Compound & Symmetry & System & Theory & Remark & Result & experimental value \\
\hline
W2SSe3 & P3m1 & - & optB88-vdW & - & ΔH$_{f}$ -0.7 eV per atom & - \\
KNbO2S & P4mm & - & GW (G₀W₀@PBE) & - & computed lowest direct band-gap energy E$_{dir}$ 3.581 eV & - \\
Ni2HgSi & P4/mmm & at 8 GPa & GGA-PBE & - & volume change -5.038 % & - \\
Bi2O2Se & I4/mmm & - & GGA-PBEsol & - & computed band gap 0.3 eV & - \\
HfNiGe & #129 & - & GGA-PBE & - & computed band gap 0.0 eV & - \\
InAl$_{2}$As$_{3}$ & #156 & - & r²SCAN & - & computed lowest direct band-gap energy E$_{dir}$ 1.374 eV & - \\
NiAs-type PtBi & P63/mmc & - & RPBE & - & mean density of states in a window of roughly ±0.2 eV centred on E$_{F}$ 0.511 states/eV per atom; average electron speed at the Fermi level 8.355 10⁵ m/s & - \\
Fe2P-type Pt$_{2}$Ge & - & +2.25% strain along the [1$\bar{1}$00] axis, no transverse cell relaxation & LDA & - & mean density of states in a window of roughly ±0.2 eV centred on E$_{F}$ 0.229 states/eV per atom & - \\
ordered Ba$_{0.5}$Ca$_{0.5}$RuO$_{3}$ & #123 & with the lattice vectors of BaPbRu$_{2}$O$_{6}$ & GGA-PBE & doubtful & mean density of states in a window of roughly ±0.2 eV centred on E$_{F}$ 0.504 states/eV per atom & - \\
AgCu$_{11}$Al$_{4}$ & #115 & +1% (001) biaxial strain & EAM (force field) & doubtful: it relaxed to a cell whose proportions differ from the given one's by over 8% & atomic volume 14 Å3/atom & - \\
ordered W$_{0.6}$Mo$_{0.4}$N & #38 & - & GGA-PBEsol & - & unit-cell edge length a 2.855 Å; b lattice parameter 2.842 Å; unit-cell edge length c 24.66 Å; mass per unit volume 13.50 g/cm3; nearest-neighbor distance averaged over all atoms 2.165 Å; smallest first-neighbour distance of nitrogen 2.150 Å & - \\
ordered Hf$_{0.5}$Zr$_{0.5}$Mo$_{2}$N$_{3}$ & #146 & (0001)-plane biaxial strain: +1.6%, cell clamped out of plane & GGA-PBE & - & mean density of states in a window of roughly ±0.4 eV centred on E$_{F}$ 0.455 states/eV per atom; strain energy 10.88 meV atom⁻¹; avg. in-plane stress (+ = tension) 9.972 GPa & - \\
ordered In$_{0.5}$Ga$_{0.5}$P$_{0.25}$As$_{0.5}$Sb$_{0.25}$ & #25 & +0.8% strain applied along the [001] axis & PBEsol+D3(BJ) & - & strain energy 0.234 meV atom⁻¹; longitudinal stress in uniaxial tension (+) or compression (−) 0.449 GPa & - \\
InSb & - & +1% strain applied along the [001] axis & optB88-vdW & without LO-TO splitting & top zone-centre optical mode 169 cm^-1 & unstrained InSb (zinc blende, F-43m): highest zone-centre phonon = 180 cm⁻¹ (Raman spectroscopy) \\
Ge$_{4}$ScBi$_{3}$Te$_{10}$ & #6 & - & r²SCAN & - & electron effective mass 0.17 m₀ & - \\
Na$_{2}$ReMoO$_{6}$ & #148 & - & MACE-MPA-0 (machine-learned potential) & - & elastic stiffness constant C$_{44}$ 32.46 GPa & - \\
TiNbW2S4Se4 & P-6m2 & - & MACE-MPA-0 (machine-learned potential) & doubtful: it includes the strain energy of another functional's geometry & ΔH$_{f}$ -0.8 eV per atom & - \\
WSSe & - & 2D sheet, uniaxial ε = +1.5% along the shortest lattice translation & GFN1-xTB (tight binding) & - & strain energy 2.253 meV atom⁻¹; uniaxial membrane stress (negative in compression) 1.542 N/m & - \\
ordered InSe$_{0.5}$S$_{0.5}$ & #187 & +1% (0001) biaxial strain & HSE06 & - & computed lowest direct band-gap energy E$_{dir}$ 1.159 eV & - \\
Ga$_{3}$N$_{2}$P & #156 & - & GGA-PBEsol & - & ΔH$_{f}$ -0.3 eV per atom & - \\
ordered GaAs$_{0.5}$Sb$_{0.5}$ & #26 & +2% strain along the [100] axis, no transverse cell relaxation & GGA-PBE & - & computed band gap 0.0 eV & unstrained GaAs0.5Sb0.5 (alloy, F-43m): band gap = 0.81 eV \\
Al$_{3}$P$_{2}$As & #156 & +1% strain along the [0001] axis, no transverse cell relaxation & GGA-PBE & - & nearest-neighbor distance averaged over all atoms 2.417 Å; smallest first-neighbour distance of phosphorus 2.407 Å; longest P bond length in the first coordination shell 2.411 Å & - \\
K$_{4}$BiSbO$_{5}$ & #38 & - & GGA-PBE & - & ΔH$_{f}$ -1.3 eV per atom & - \\
GaAlSbBi & P3m1 & +1.5% biaxial strain in the (0001) plane & PET-OMat-S (machine-learned potential) & - & lowest optical-branch frequency at the BZ center (negative for an imaginary mode) 35.72 cm^-1 & - \\
PtNiSi2 & Pm & - & GGA-PBEsol & - & atomic volume 13 Å3/atom & - \\
MoCo$_{2}$Al & #123 & - & GGA-PBE & - & ΔH$_{f}$ -0.3 eV per atom & - \\
α-Al$_{2}$O$_{3}$ & - & at 3 gigapascals & GGA-PBEsol & - & unit-cell edge length a 4.756 Å; unit-cell edge length c 12.96 Å; mass per unit volume 4.002 g/cm3; nearest-neighbor distance averaged over all atoms 1.854 Å; smallest first-neighbour distance of oxygen 1.854 Å; longest O bond length in the first coordination shell 1.966 Å & Al2O3 (R-3c) at ambient pressure: density = 3950 kg/m³ (fiber FP); Al2O3 (corundum, R-3c) at ambient pressure: a = 4.75, c = 12.96 Å \\
Ba2InNbO6 & P4/mmm & -0.5% biaxial strain in the (001) plane & GGA-PBE & doubtful: the gap is so narrow that the bands may be inverted & electron effective mass 0.46 m₀ & - \\
LaTaO4 & Cmmm & - & SevenNet-l3i5 (machine-learned potential) & - & ΔH$_{f}$ -3.0 eV per atom & - \\
BiInGa2O6 & P-3m1 & - & GGA-PBE & - & electron effective mass 0.25 m₀ & - \\
LiBiHf$_{2}$O$_{6}$ & #12 & - & SCAN & - & computed band gap 3.4 eV & - \\
InAl2Sb3 & P3m1 & - & GGA-PBEsol & - & lowest optical-branch frequency at the BZ center (negative for an imaginary mode) 36.04 cm^-1 & - \\